With r²SCAN, we obtain for cubic Sc₆Ca₂O (Fm3̄m, no. 225) an atomic volume of 24.5 Å³ per atom.
Calculations on tetragonal B₇NAs₆ (I4̄m2, no. 119) with PET-OMat-S (machine-learned potential) yield an atomic volume of 12.7 Å³ per atom.
With LDA, we obtain for rhombohedral TlAgNa₂Cl₆ (R3, no. 146) an atomic volume of 23.3 Å³ per atom.
Calculations on orthorhombic In₃Al₂N₅ (Imm2, no. 44) with r²SCAN yield an atomic volume of 13.3 Å³ per atom.
Calculations on V4WRu (Cmmm) (-1% biaxial strain in the (001) plane) with r²SCAN yield an atomic volume of 13.4 Å³ per atom.
Calculations on rhombohedral Ga₅PAs₃Sb (R3m, no. 160) (+1.5% uniaxial deformation along [112̄0]) with PET-OMat-S (machine-learned potential) yield an atomic volume of 24.6 Å³ per atom.
Calculations on cubic AlNaCs₂F₆ (under biaxial strain of +1% in the (001) plane) with PBEsol yield an atomic volume of 15.9 Å³ per atom. Experiment gives unstrained AlNaCs2F6 (R-3m) a volume of 16.42 Å³/atom (diffraction).
With HISS, we obtain for orthorhombic In₄NAs₃ (Amm2, no. 38) an atomic volume of 24.2 Å³ per atom.
With PBEsol, we obtain for γ′-AlPt₃ (under biaxial strain of -3.6% in the (001) plane) an atomic volume of 14.0 Å³ per atom.
Calculations on monoclinic Mg₂Ge₂P₃As (C2, no. 5) with r²SCAN yield an atomic volume of 22.7 Å³ per atom.
With TPSS, we obtain for tetragonal YSrNO (P4/mmm, no. 123) an atomic volume of 16.0 Å³ per atom.
Calculations on monoclinic Ga₃InAs₄ (Pm, no. 6) with r²SCAN yield an atomic volume of 24.1 Å³ per atom.
With SOGGA, we obtain for Nb3B2 (P4/mbm) an atomic volume of 12.3 Å³ per atom.
With HSE06, we obtain for AlScIn2N4 (I4/mmm) (at 8 GPa) an atomic volume of 10.9 Å³ per atom.
With PET-MAD-S 1.6+D3(BJ) (machine-learned potential), we obtain for rhombohedral AlInMgO₄ (R3m, no. 160) (+3% uniaxial deformation along [0001]) an atomic volume of 11.2 Å³ per atom.
Calculations on rhombohedral Li₃Cs₃P₂ (R3̄m, no. 166) with PBEsol+D3 yield an atomic volume of 29.7 Å³ per atom.